compound	space group	system	functional	remark	result	lab value
perovskite strontium ferrate(IV)	-	-	r2SCAN	-	net spin moment 0.79 μB/atom	saturation moment per atom = 0.7 μB (in a saturating field, 4 K, pulsed-field magnetization along [111])
Sc3MgRu2	P4/mmm, tetragonal	-	r2SCAN, at 300 K with vibrations	-	V(300 K) from r2SCAN with phonon contributions 19.09 Å^3/atom	-
Ag3NbTe2Se2	Cmm2, orthorhombic	-	DD-RSH-CAM with spin-orbit coupling	-	offset of the lowest direct gap above the band gap calculated with DD-RSH-CAM 0.58 eV	-
Fe5Si2B	I4/mcm, tetragonal	-	PBEsol	the magnetic order is undecided	largest site-resolved magnetic moment 1.80 μB; J_s 1.12 T; modulus of the electron spin polarization P(E_F) 36 %; energy advantage of parallel spin alignment over the best alternative arrangement 0.0 meV per magnetic atom	-
Lu2MnS4 thiospinel	-	-	r2SCAN	-	volume per atom 23.2 Å^3/atom	volume = 23.26 Å³/atom (diffraction)
Sb2Se2S	Pnma	(301) surface	r2SCAN+rVV10	-	surface energy σ 0.29 J m⁻²	-
Ta11OsSi24	C2	(021) surface	r2SCAN	-	surface energy σ 2.12 J m⁻²	-
BaGe3O4	P-62c	-	r2SCAN	-	calculated density 5.12 g/cc; formation energy with respect to competing phases 110 meV atom⁻¹; E_coh per atom 4.93 eV per atom	-
Y5Cu2	C2/c, monoclinic	-	r2SCAN	-	net spin moment 0.00 μB/atom	-
La2Pd5Ge2	P4/mmm, tetragonal	-	r2SCAN	-	modulus of rigidity 36 GPa; Young's modulus of elasticity 97 GPa	-
SrY2O4	Pnma	-	HSE06	-	HSE06 minimum same-k energy spacing from the lowest conduction band to the next near the conduction band minimum (up to 5 eV) 0.41 eV	-
SrB4(211) surface	P4/mbm, tetragonal	-	r2SCAN+rVV10	-	surface energy σ 1.94 J m⁻²	-
MgSnAsP	I212121, orthorhombic	aluminum in an interstitial position	r2SCAN+rVV10, against HSE06's band edges	-	donor depth below E_c 0.39 eV; E_A − E_V 1.64 eV; trap depth of the deepest defect level, relative to the nearest band edge 0.58 eV	-
PdPtBi2(11-20) surface	P-3m1, trigonal	-	r2SCAN	on (11−20), S next to Pd, H to Pd and Pt	dissociation barrier of adsorbed H2S (r2SCAN) 0.29 eV; E_TS(H2S dissociation, r²SCAN) -0.041 eV	-
GeAs2Te4	R3m, rhombohedral	-	HSE06	-	calculated E_gap 0.00 eV	-
ellisite (Tl3AsS3)	R3m	-	r2SCAN	-	calculated density 6.72 g/cc; formation energy with respect to competing phases 6 meV atom⁻¹; E_coh per atom 2.95 eV per atom	density = 7.04 g/cm³ (ellisite, X-ray density, X-ray diffraction)
FeCo3Al2	P-3m1	(10-13) surface	r2SCAN	-	vacuum work function 4.58 eV	-
NdLuO3	Pnma	face: (1 2 1), atoms: as cut	a search for surface states (r2SCAN)	4f levels left out	calculated portion of the bandgap spanned by surface states 2.88 eV; calculated in-gap extent of occupied surface states above the bulk VBM 1.64 eV; calculated extent of unoccupied surface states into the band gap 1.24 eV	-
Zr3NiB3	Cmcm	-	r2SCAN	-	modulus of rigidity 119 GPa; Young's modulus of elasticity 293 GPa	-
Ca3Si4	Immm	-	r2SCAN	-	modulus of rigidity 42 GPa; Young's modulus of elasticity 102 GPa	-
ordered Ta2.5Nb2.5W	C2/m, monoclinic	-	RPBE	-	E_ad of H using RPBE -0.865 eV	-
Na2AgSb	Cmcm	-	r2SCAN+rVV10	-	lowest antisite pair formation energy 1.01 eV	-
MnZr7Mo8O32	P1, triclinic	-	r2SCAN+U	-	net spin moment 0.40 μB/atom	-
ScTeI	Pmmn, orthorhombic	-	rev-vdW-DF2	-	volume per atom 33.2 Å^3/atom	-